Simulation summary

According to HSE06 hybrid DFT, calcium lead tin telluride (CaPb2SnTe4) (P4/mmm) has a lowest Γ-point phonon frequency excluding acoustic modes (imaginary reported as negative) of -40.48 cm^-1.
According to r2SCAN meta-GGA, TaTi2W3 intermetallic (P4/mmm) has a DOS near E_F (about ±0.2 eV) of 1.287 states/eV per atom, a Drude plasma energy ħω_p averaged over directions of 7.385 eV, a basal-plane Drude plasma energy ħω_p of 7.652 eV, a Drude ħω_p (c-axis component) of 6.819 eV, a ⟨ρλ⟩ (orientational average) of 4.993 10⁻¹⁶ Ω m² and a basal-plane ρλ of 4.538 10⁻¹⁶ Ω m².
At the PBEsol+D3(BJ) level, cesium rubidium magnesium bromide (CsRb2MgBr5) (Immm) (+1.5% biaxial strain in the (100) plane) shows a theoretical lowest direct band-gap energy E_dir of 3.723 eV.
According to HSE12s, Mo6SnPt intermetallic (Pm-3) has a theoretical energy band gap of 0.00 eV.
At the AM05 level, K3RbGe2As4 (Cm) (remark: doubtful: it includes the strain energy of another functional's geometry) shows an energy of mixing ΔE_mix (reference states: Rb2GeAs2 and K2GeAs2, both in space group Ibam) of 2.397 meV atom⁻¹.
At the MACE-MPA-0 (machine-learned potential) level, Ga3Bi3Te4Se2 (P-1) shows an isotropic aggregate V_S of 1.533 km s⁻¹ and a θ_D^el of 162.3 K.
At the G0W0+BSE level, Zn3MgGe4O12 (C2) shows a refractive index at 589 nm including excitonic effects of 1.865.
At the r2SCAN meta-GGA level, MnGa (Pm-3m) shows a DOS near E_F (about ±0.2 eV) of 0.542 states/eV per atom, a Fermi velocity averaged over the Fermi surface of 4.949 10⁵ m/s, an electron spin polarization in an energy window around E_F of -56.16 % and a maximum site-projected spin moment of 3.560 Bohr magnetons.
At the SCAN+rVV10 level, Pd2Pt2Te6SeS (Cm) shows a DOS near E_F (about ±0.4 eV) of 0.416 states/eV per atom and an energy of mixing ΔE_mix (reference states: PtPdTe3Se and PtPdTe3S, both in space group P3m1) of 0.932 meV atom⁻¹.
According to M06-SX, Au3AgTeSe (Cm) (remark: doubtful: it includes the strain energy of another functional's geometry) has an energy of mixing ΔE_mix (reference states: Ag4TeSe and Au4TeSe, both in space group P4mm) of -18.95 meV atom⁻¹.
According to r2SCAN meta-GGA, Al3In2P4Sb (R3m) (-1% biaxial strain in the (11-20) plane) has a theoretical lowest direct band-gap energy E_dir of 1.011 eV.
At the r2SCAN meta-GGA level, TlSe-type In0.5Ga0.5Te (I4/mcm) (-2% biaxial strain in the (110) plane) shows a strain along the (110) plane normal of 1.502 %.
According to DFT (PBEsol), palladium platinum germanide (PdPtGe) (P6_3mc) has a DOS near E_F (about ±0.2 eV) of 0.343 states/eV per atom, a G_VRH of 55.06 GPa, an isotropic Young's modulus in the Voigt–Reuss–Hill (VRH) scheme of 149.3 GPa, a C11 of 283.7 GPa, a C12 of 172.1 GPa and a C13 of 143.5 GPa.
At the DFT-LDA level, MgCN2 (P63/mmc) (+4.5% shear strain between [1-100] and [0001]) shows an E(ε) − E(0) of 0.287 meV atom⁻¹ and a stress in shear of 0.245 GPa.
At the DFT (PBEsol) level, orthorhombic zirconium(IV) molybdate (-2% uniaxial strain along [001]) (remark: doubtful: the cell isn't fully relaxed) shows a lowest Γ-point phonon frequency excluding acoustic modes (imaginary reported as negative) of 24.87 cm^-1, a mean high-frequency relative permittivity of 3.761 and an orientationally averaged refractive index in the long-wavelength limit of 1.939.
According to DFT (PBEsol), Sn6S5Se (P-3m1) has a heat of formation of -0.47 eV atom⁻¹.
At the PET-OMAD-S (machine-learned potential) level, Al2TeSe4 (I4/m) shows a G_VRH of 22.06 GPa, an isotropic Young's modulus in the Voigt–Reuss–Hill (VRH) scheme of 50.73 GPa, a C11 of 47.05 GPa, a C12 of -0.05 GPa, a C13 of 13.86 GPa and a C33 of 84.12 GPa.
At the DFT (PBEsol) level, lithium lanthanum yttrium telluride (Li2LaYTe4) (P2/m) (remark: without LO-TO splitting) shows a highest phonon wavenumber at q = 0 (without LO–TO splitting) of 230 cm^-1.
According to PBEsol+U, CuNaAsO4 (I-4) (remark: doubtful) has a directionally averaged hole effective mass (harmonic mean) of 3.030 m_e.
At the r2SCAN meta-GGA level, L12 Co3Ta (Pm-3m) (remark: without LO-TO splitting) shows a highest phonon wavenumber at q = 0 (without LO–TO splitting) of 278 cm^-1.
According to DFT (PBEsol), SrNiRuGe2 (I-4m2) (-1.5% biaxial strain in the (001) plane) (remark: without LO-TO splitting) has a highest phonon wavenumber at q = 0 (without LO–TO splitting) of 295 cm^-1.
According to r2SCAN+rVV10, hafnium manganese iron phosphide (HfMnFeP2) (F222) has a DOS near E_F (about ±0.4 eV) of 0.484 states/eV per atom.
According to DFT (PBEsol), palladium platinum germanide (Pd3PtGe4) (Pm) has a heat of formation of -0.52 eV atom⁻¹.
At the r2SCAN meta-GGA level, scandium indium gallium nitride (ScIn3GaN5) (R3m) shows a CBM effective mass of 0.13 m_e.
According to r2SCAN meta-GGA, Cd2Mg2Te3S (Cm) has a CBM effective mass of 0.18 m_e.
At the PET-OMAD-S (machine-learned potential) level, lutetium oxide (LuO2) (P-1) shows a lowest Γ-point phonon frequency excluding acoustic modes (imaginary reported as negative) of 49.33 cm^-1.
At the DFT (PBEsol) level, ordered Ge0.375Si0.625 (R3m) (remark: without LO-TO splitting) shows a highest phonon wavenumber at q = 0 (without LO–TO splitting) of 486 cm^-1.
According to HLE17, Zn3HgSTe3 (R3m) has a theoretical energy band gap of 0.43 eV.
At the HSE06 hybrid DFT level, ZrTiRh intermetallic (P4/nmm) shows a lowest Γ-point phonon frequency excluding acoustic modes (imaginary reported as negative) of 93.80 cm^-1.
According to AM05, alpha′-digallium trisulfide (Cc) has a theoretical lowest direct band-gap energy E_dir of 1.843 eV. As measured, it has a band gap of 3.05 eV (monoclinic, single crystal, 300 K, thermoreflectance).
According to HISS, SnFe3Ge2 (P6/mmm) (-1.5% uniaxial strain along [11-20]) has a theoretical energy band gap of 0.00 eV.
At the SevenNet-l3i5+D3(BJ) (machine-learned potential) level, SnSTe (I2_12_12_1) (-3% uniaxial strain along [100]) (remark: doubtful: it relaxed to a cell whose proportions differ from the given one's by over 8%) shows an atomic volume of 32.6 A^3/atom.